Simulation summary

SrAlGe (space group P-6m2) | DFT (PBEsol) | heat of formation: -0.50 eV/atom
rock-salt ZrN | vdW-DF | heat of formation: -1.96 eV/atom [measured: formation enthalpy -365.3 kJ/mol (298 K, NIST-JANAF thermochemical tables)]
ZrWAlC (space group P-6m2) | DFT (PBEsol) | heat of formation: -0.40 eV/atom
rock-salt SrSe (space group Fm-3m) | PBE+D3 | heat of formation: -2.07 eV/atom [measured: formation enthalpy -385.8 kJ/mol (298 K)]
NaCl-type SrS | PET-OMat-S (machine-learned potential) | heat of formation: -2.16 eV/atom [measured: formation enthalpy -472.4 kJ/mol (298 K)]
Hf2MoC2N (space group I4mm) | rev-vdW-DF2 (remark: doubtful: it includes the strain energy of another functional's geometry) | heat of formation: -1.05 eV/atom
V3S2 (space group R32) | DFT (PBEsol) | heat of formation: -0.60 eV/atom
ordered Sc0.5Al0.5N (space group R-3m) | PET-OMat-S (machine-learned potential) | heat of formation: -1.54 eV/atom
Pb3CdTe4 (space group R-3m) | PET-OMAD-S (machine-learned potential) | heat of formation: -0.34 eV/atom
KScTe2 (space group R-3m) | DFT (PBEsol) | heat of formation: -1.24 eV/atom
Rb4I3Br (space group Pm-3m) | PET-OMAD-S (machine-learned potential) | heat of formation: -1.65 eV/atom
Hf2TiCN2 (space group P-3m1) | DFT (r2SCAN) | heat of formation: -1.65 eV/atom
TaNb2N3 (space group P-6m2) | PET-OMAD-S (machine-learned potential) | heat of formation: -1.35 eV/atom
D022 NbPd3 (space group I4/mmm) | WC | heat of formation: -0.47 eV/atom
W3Ta2 (space group R-3m) | DFT (PBEsol) | heat of formation: -0.12 eV/atom
CuBaAs (space group P-6m2) | DFT-LDA | heat of formation: -0.77 eV/atom
ScInN2 (space group P3m1) | DFT (PBEsol) | heat of formation: -0.90 eV/atom
KCuP (space group P6_3/mmc) | PET-OMAD-S (machine-learned potential) | heat of formation: -0.23 eV/atom
CuPt-ordered InP0.5As0.5 | DFT (PBEsol) | heat of formation: -0.19 eV/atom
delafossite CuGaO2 (space group R-3m) | MACE-MPA-0 (machine-learned potential) | heat of formation: -1.47 eV/atom
HfSiC2 (space group P3m1) | optB88-vdW | heat of formation: -0.18 eV/atom
calcite LuBO3 (space group R-3c) | DFT-LDA (remark: doubtful: it includes the strain energy of another functional's geometry) | heat of formation: -3.36 eV/atom
Cd2PbS3 (space group I-4m2) | PBEsol+D3 | heat of formation: -0.62 eV/atom
rock-salt HfC | MACE-MPA-0 (machine-learned potential) | heat of formation: -1.03 eV/atom [measured: formation enthalpy -230.3 kJ/mol (B1, 298 K)]
ordered Ta0.5Nb0.5Ag (space group P4/mmm) | DFT (r2SCAN) | heat of formation: 0.35 eV/atom
TiHfC2 (space group P4/mmm) | PET-OMAD-S (machine-learned potential) | heat of formation: -0.90 eV/atom
IrRhAl2 (space group P4/mmm), 1 + 1 superlattice | PET-OMat-S (machine-learned potential) | heat of formation: -1.02 eV/atom
Sr2ZnAs2 (space group I4/mmm) | DFT (PBEsol) | heat of formation: -0.82 eV/atom
Sc4Sb3P (space group Pm-3m) | LAK (remark: doubtful: it includes the strain energy of another functional's geometry) | heat of formation: -0.95 eV/atom
L12-ordered CuPt3 | DFT (PBEsol) | heat of formation: -0.11 eV/atom
ZrNbC (space group R3m) | PET-MAD-S 1.6 (machine-learned potential) | heat of formation: -0.63 eV/atom
ReB2-type OsB2 | DFT (PBE) | heat of formation: -0.20 eV/atom